DFT results

LAK run on ZrCu2Si2 [I4/mmm] (remark: doubtful: it includes the strain energy of another functional's geometry) finished: energy of formation = -0.4 eV/atom
r2SCAN run on Zn2SnCdTe4 [I-4] finished: energy of formation = -0.4 eV/atom
SCAN+rVV10 run on Zn2TiO4 [C2/m] (remark: doubtful: it includes the strain energy of another functional's geometry) finished: energy of formation = -2.4 eV/atom; vs expt.: Zn2TiO4 (spinel, Fd-3m): formation enthalpy -1652.1 kJ/mol (298.15 K)
r2SCAN+D3(BJ)-ATM run on InLi2RbBr6 [R-3] finished: energy of formation = -1.7 eV/atom
r2SCAN run on Ni4CaS8 [R-3m] finished: energy of formation = -0.6 eV/atom
r2SCAN+rVV10 run on Na2TeBr3Cl3 [Cm] finished: energy of formation = -1.3 eV/atom
PET-OMat-S (machine-learned potential) run on L12 PbPt3 finished: energy of formation = -0.1 eV/atom
PBEsol run on MgH4O2Cl2 [C2/m] finished: energy of formation = -1.4 eV/atom; vs expt.: formation enthalpy -1280 kJ/mol (298.15 K, solution calorimetry)
r2SCAN+D3(BJ) run on RhMgRbCl6 [P312] finished: energy of formation = -1.7 eV/atom
r2SCAN run on Sc4As3Se [Pm-3m] finished: energy of formation = -1.7 eV/atom
PBEsol run on Zn2HgS3 [R3m] finished: energy of formation = -0.6 eV/atom
r2SCAN run on Sn4PbSeTe4 [I4mm] finished: energy of formation = -0.3 eV/atom